DFT results

[r²SCAN] Na2Si2O5 (space group P21/c): electron effective mass for density of states calculations = 0.51 m_0, effective conduction band density of states (300 K) = 9.2e+18 per cm³, energy separation to the next conduction band = 1.01 eV, effective mass (holes) = 12 m_0, hole DOS mass mdh = 15 m_0, effective density of states at the valence band edge at 300 K = 1.5e+21 per cm³
[r²SCAN] Y2AlSi2 (space group P4/mbm): average interband ε₂ between 800 and 2500 nm = 22
[r2SCAN+U] Ba2BiCoO5 (space group Cmc2_1): energy offset ΔE to the next same-spin valence band = 0.00 eV
[r²SCAN] Li3NbO4 (space group Pmn2_1): electron effective mass for density of states calculations = 7.9 m_0, effective conduction band density of states (300 K) = 5.6e+20 per cm³, energy separation to the next conduction band = 0.00 eV, effective mass (holes) = 6.4 m_0, hole DOS mass mdh = 13 m_0, effective density of states at the valence band edge at 300 K = 1.2e+21 per cm³
[r²SCAN] Ti2Pd9Sb (space group P4/mmm), Mössbauer hyperfine parameters of 121Sb: Sb IS vs. InSb = 0.79 mm/s, Sb Mössbauer quadrupole coupling constant e²qQ = -1.43 mm/s, principal EFG component Vzz at the Sb site = 3.27 ×10²¹ V/m², electric field gradient asymmetry η at the antimony nucleus = 0.00
[r²SCAN] K3Tl2RhO6 (space group C2/m): 3p-projected electron count per K site in the occupied bands = 5.9, occupied K 3p band centre relative to the VBM = -13.65 eV, 6s-projected electron count per Tl site in the occupied bands = 1.0, occupied Tl 6s band centre relative to the VBM = -5.68 eV, 6p-projected electron count per Tl site in the occupied bands = 0.7, occupied Tl 6p band centre relative to the VBM = -3.77 eV
[r²SCAN] SrMn2P2 (space group I4/mmm): electron effective mass for density of states calculations = 1.6 m_0, effective conduction band density of states (300 K) = 5.2e+19 per cm³, energy separation to the next conduction band of the same spin = 0.39 eV, effective mass (holes) = 1.1 m_0, hole DOS mass mdh = 2.2 m_0, effective density of states at the valence band edge at 300 K = 8.3e+19 per cm³
[r²SCAN] Mg2RuRhAs2 (space group Ibam): volume-specific absorption cross-section σ_abs/V of a small sphere in H₂O (400–700 nm) = 13 μm²/μm³, volume-specific absorption cross-section σ_abs/V of a small sphere in H₂O (700–1350 nm) = 9.0 μm²/μm³
[r²SCAN] Sc2Ru3Ga (space group R-3m): magnetization = 0.22 T, degree of spin polarisation at the Fermi energy = 24 %
[r2SCAN shifted to the HSE06 gap] RbNaCu2F8 (space group I-4): lowest photon energy with direct absorption coefficient α_dir ≥ 1 μm⁻¹ = 3.73 eV, calculated absorption threshold measured from the band-gap energy = 0.15 eV, lowest photon energy with direct absorption coefficient α_dir ≥ 10 μm⁻¹ = 3.78 eV, α_dir(589 nm) = 0.00 per μm, theoretical maximum power conversion efficiency of a 0.5 μm thick solar cell from direct absorption = 0.4 %
[r2SCAN+rVV10] SrAg2Te2 (space group Pnma): nearest-neighbour Ag–Ag distance = 2.79 Å, minimum Ag–Te interatomic distance = 2.79 Å, minimum Sr–Te interatomic distance = 3.35 Å
[r²SCAN] Sc3MgO (space group Pmmm): interband imaginary permittivity ε″ at 3 eV = 7.1, interband imaginary permittivity ε″ at 5 eV = 5.5
[r²SCAN] Ca3Mn2O7 (space group Cmcm): avg. spin mag. moment per Mn (own + induced) = 2.93 μ_B
[r²SCAN] Y4Ge2C (space group Cmce): Drude plasma energy ħΩ_p = 0.83 eV, rms electron group velocity at EF = 3.41 ×10⁵ m/s, ρλ = 261 ×10⁻¹⁶ Ω m², minimum plasma energy ħω_p = 0.57 eV, ħω_p (max) = 1.06 eV, product of bulk resistivity and mean free path (ρ0λ) along the optimal axis = 175 ×10⁻¹⁶ Ω m²
[r2SCAN+rVV10] GdTa6Cl18 (space group R-3): electron effective mass for density of states calculations = 9.5 m_0, effective conduction band density of states (300 K) = 7.3e+20 per cm³, energy separation to the next conduction band of the same spin = 1.02 eV, energy separation to the opposite-spin conduction band minimum = 1.19 eV, effective mass (holes) = 13 m_0, hole DOS mass mdh = 3.9 m_0
[r2SCAN+U] GaCrVO6 (space group P4_2nm): volume per atom = 9.7 A^3/atom
[r2SCAN shifted to the HSE06 gap] SrCdTc2O8 (space group I-4): refractive index for 589 nm light polarised normal to the c axis = 2.73, refractive index for 589 nm light polarised parallel to the c-axis = 2.31
[r²SCAN] Ni5Ge2 (space group P6_3cm): minimum Ni–Ge interatomic distance = 2.31 Å
[r²SCAN] La3Pt4In2Ge2 (space group P-3m1): real relative permittivity (n² − k²) at 633 nm = -4.2, absorptive part ε2 of the complex permittivity for 633 nm light = 14
[r2SCAN+rVV10] NdSe2 (space group P21/c): hole effective mass along the c axis = 0.096 m_0, hole effective mass along the b axis = 0.20 m_0, effective mass of holes in the a direction = 8.5 m_0
[r²SCAN] Ca3Ni2Zn4 (space group C2/m): calculated Eg = 0.00 eV
[r²SCAN] BaCa2MgCu (space group P4/mmm): mean Bader atomic volume of barium = 41.3 Å^3, mean Bader atomic volume of calcium = 21.0 Å^3, mean Bader atomic volume of magnesium = 23.4 Å^3, mean Bader atomic volume of copper = 60.6 Å^3
[r2SCAN+rVV10] Cs2CoFeSe4 (space group Fddd): hull distance = 15 meV per atom, cohesive energy = 3.65 eV per atom, ρ_calc = 4.60 g/cc
[r²SCAN] HgAl2Se4 (space group Fd-3m): volume per atom = 23.1 A^3/atom [observed: HgAl2Se4 (I-4): volume = 24.99 Å³/atom (diffraction)]
[r²SCAN] BaSbF7 (space group P-1): 44 component of the elastic stiffness tensor in Voigt notation = 16.0 GPa, 55 component of the elastic stiffness tensor in Voigt notation = 15.0 GPa, 66 component of the elastic stiffness tensor in Voigt notation = 13.4 GPa, 14 component of the elastic stiffness tensor in Voigt notation = 1.0 GPa, 15 component of the elastic stiffness tensor in Voigt notation = 1.7 GPa, 16 component of the elastic stiffness tensor in Voigt notation = -2.6 GPa
[r²SCAN] Ho2NiSn6 (space group Cmmm): interband imaginary permittivity ε″ at 3 eV = 18, interband imaginary permittivity ε″ at 5 eV = 7.8
[r²SCAN] MgCu14Ga (space group Amm2): electronic density of states at the Fermi level N(EF) = 0.32 per eV per atom
[r2SCAN+rVV10] Al2PuBr8 (space group C2/c): volume per atom = 33.4 A^3/atom
[r²SCAN] LaZnSn (space group P-6m2): interband imaginary permittivity ε″ at 0.5 eV = 11, interband imaginary permittivity ε″ at 0.75 eV = 25, interband imaginary permittivity ε″ at 1 eV = 13, interband imaginary permittivity ε″ at 1.25 eV = 27, interband imaginary permittivity ε″ at 1.5 eV = 28, interband imaginary permittivity ε″ at 2 eV = 15
[r²SCAN] La2AgPdO6 (space group P-1): volume per atom = 13.5 A^3/atom
[r²SCAN] MnPd3 (space group I4/mmm): bulk modulus = 160 GPa
[HSE06] NaNd(SO4)2 (space group P-1) (remark: 4f levels left out): calculated Eg = 7.52 eV